Simulation summary

Q: What does r²SCAN give for Al$_2$TiLaO$_6$ [I-42m, No. 121] (at 1.5 GPa)?
A: The calculated band gap E$_g$ is 0.46 eV.

Task: estimate the LDA result for Ni$_3$PtSi$_4$ [P4/mmm, No. 123].
Answer: calculated band gap E$_g$ 0.00 eV

Task: estimate the PBEsol result for TiS [P-6m2, No. 187] (+2% uniaxial strain along [0001], other dimensions held).
Answer: calculated band gap E$_g$ 0.00 eV

Q: What does PBE give for rock-salt MnS (remark: not the ground state)?
A: The calculated band gap E$_g$ is 0.00 eV.

Task: estimate the HSE06@PBE result for ZrAl$_2$BaO$_6$ [P4/mmm, No. 123].
Answer: calculated band gap E$_g$ 3.60 eV

Q: What does PBEsol give for matlockite (PbFCl)?
A: The calculated band gap E$_g$ is 3.35 eV.
When it is measured, the band gap is 5.2 eV (single crystal, reflection spectroscopy).

Q: What does r²SCAN give for Al$_3$YO$_6$ [R3, No. 146] (on the lattice of InAl3O6)?
A: The calculated band gap E$_g$ is 6.11 eV.

Task: estimate the PBEsol result for MoTa [Cmmm, No. 65] (+1.2% shear strain between [100] and [010]).
Answer: calculated band gap E$_g$ 0.00 eV

Task: estimate the HSE06@PBE result for wurtzite AlSb [P63mc].
Answer: calculated band gap E$_g$ 1.58 eV
Experimentally, AlSb (F-43m) has a band gap of 1.6 eV (300 K).

Task: estimate the HSE06 result for Sn4SeTe3 [P4/mmm] (-1.5% biaxial strain in the (001) plane) (remark: doubtful: the step to a band edge, which was taken from another method's bands, may not hold here).
Answer: calculated band gap E$_g$ 0.00 eV

Task: estimate the HSE06@PBE result for ordered In$_{0.25}$Ga$_{0.25}$Al$_{0.5}$P [P-42m, No. 111] (-3.6% uniaxial strain along [001]).
Answer: calculated band gap E$_g$ 2.12 eV

Q: What does SCAN give for TiZnO$_3$ [Pm-3m, No. 221]?
A: The calculated band gap E$_g$ is 0.00 eV.
As measured, TiZnO3 (R-3) has a band gap of 3.1 eV.

Task: estimate the r²SCAN0 result for ordered Ga$_{0.5}$Al$_{0.5}$Sb [P-4m2, No. 115] (remark: doubtful: the step to a band edge, which was taken from another method's bands, may not hold here).
Answer: calculated band gap E$_g$ 1.70 eV

Task: estimate the LDA result for ordered PbSe$_{0.25}$Te$_{0.75}$ [R-3m, No. 166] (+2.4% biaxial strain in the (0001) plane).
Answer: calculated band gap E$_g$ 0.20 eV

Task: estimate the HSE06@PBE result for Cs$_2$S$_3$ [Cmc2$_1$, No. 36].
Answer: calculated band gap E$_g$ 2.39 eV

Task: estimate the PBE result for HfSi3C2Ge2 [P3m1] (at 4 GPa).
Answer: calculated band gap E$_g$ 0.00 eV